Simulation summary

- Si2BP (space group I-42d): DFT-HSE06 calculated minimum vertical gap between the valence and conduction bands 0.94 eV
- Bi₄Te₅S (space group No. 8): DFT-HSE06 (remark: without spin-orbit coupling) calculated bandgap 0.85 eV
- double perovskite Ba2ScNbO6 (space group Fm-3m): DFT-r2SCAN net magnetic moment μ 0.00 μB/atom
- AlSiTe₃ (space group No. 162), (0001) face: DFT-r2SCAN γ_surf 0.03 J m⁻²
- orthorhombic strontium molybdate(IV), neutral missing O atom: DFT-r2SCAN vacancy-induced change in total magnetic moment 0.60 μ_B
- β-bismuth ferrite: r2SCAN+U+rVV10 bulk modulus B0 186 GPa; vs measured: BiFeO3 (R3c): bulk modulus 100 GPa (powder, synchrotron XRD in a diamond anvil cell at room temperature)
- Sb₂Se₂S (space group No. 62): DFT-HSE06 calculated minimum vertical gap between the valence and conduction bands 1.71 eV, calculated band gap with SOC 1.49 eV; vs measured: Sb2Se2S (alloy, Pnma): band gap 1.25 eV (nanostructure, optical absorption)
- α-copper hypophosphite: r2SCAN+rVV10 formation energy from the elements -1.05 eV/atom
- Nb₄₈FeSi₁₅ (space group No. 1): DFT-r2SCAN mass per unit volume 7.53 g/cm³, E_compound − E_competing phases 24 meV/atom, cohesive energy per atom 6.43 eV/atom, electronic density of states at the Fermi level N(EF) 0.63 per eV per atom
- ZrGeSb (space group P4/nmm), (001) surface: RPBE DFT-RPBE adsorption energy E_ads of H 0.05 eV
- Zr₃NbO (space group No. 221), (111) face: DFT-r2SCAN vacuum work function 4.17 eV
- Fe₅Ni (space group No. 65), (010) face: DFT-r2SCAN fluorine adsorption energy calculated with the r²SCAN functional -1.36 eV
- CuCdAlS₃ (space group No. 8), neutral missing Cu atom, under copper-rich conditions: DFT-r2SCAN energy of formation 0.49 eV
- Ga₄C₃ (space group No. 166): DFT-HSE06 average volume per atom 12.3 Å³ per atom
- rock-salt barium oxide: HSEsol formation energy from the elements -2.64 eV/atom; vs measured: formation enthalpy -132.3 kcal/mol (298 K)
- NaHg₂In₂ (space group No. 139): r2SCAN+rVV10 bulk modulus B0 36 GPa
- GeNbSe6 (space group P-1): r2SCAN+rVV10 bulk modulus B0 32 GPa
- Cu2ZnGeTe4 (space group I-4), interstitial Cl: the study of a defect (r2SCAN, against HSE06's band edges) formation energy of the defect with the Fermi level at mid-gap, under growth conditions that favour it 2.73 eV, interstitial formation energy at mid-gap (elemental reference) 1.22 eV
- LaSc₃Te₆ (space group No. 11): DFT-r2SCAN energy cost of the most favourable interchange of two atoms of different species 0.80 eV
- MnSbS₃ (space group No. 12), (001) face: r2SCAN+rVV10 γ_surf 0.16 J m⁻²
- CaSi2B2O8 (space group P-1): r2SCAN+rVV10 formation energy from the elements -2.89 eV/atom
- Ag2CdSiTe2Se2 (space group C2): r2SCAN+rVV10 average volume per atom 27.9 Å³ per atom
- AuTaS₂ (space group No. 187): DFT-r2SCAN bulk modulus B0 122 GPa
- LuOs₃B₂ (space group No. 191): DFT-PBEsol modulus of elasticity in shear 139 GPa, Young modulus 357 GPa
- D019 Ni₃In, (101̄0) face: DFT-r2SCAN adsorption energy of the undissociated H₂S molecule with the r²SCAN meta-GGA -0.63 eV
- ZrGa8C7 (space group R-3m): DFT-HSE06 calculated minimum vertical gap between the valence and conduction bands 1.48 eV, calculated band gap with SOC 0.39 eV, mass per unit volume 6.17 g/cm³, E_compound − E_competing phases 430 meV/atom
- Ti₃C₂ (space group No. 164), (011̄2) face: DFT-r2SCAN γ_surf 1.98 J m⁻²
- Ba₂₄W₇MoO₄₈ (space group No. 225): DFT-HSE06 calculated bandgap 3.92 eV
- NaSrP (space group No. 189): DFT-r2SCAN net magnetic moment μ 0.00 μB/atom
- NiSi₈As₈S₇ (space group No. 1): DFT-HSE06 calculated bandgap 1.04 eV
- AuW₂₃N₄₈ (space group No. 1): DFT-r2SCAN mass per unit volume 5.83 g/cm³, E_compound − E_competing phases 296 meV/atom, cohesive energy per atom 5.94 eV/atom
- Th₂Ge (space group No. 140), (112) face: DFT-r2SCAN γ_surf 1.34 J m⁻²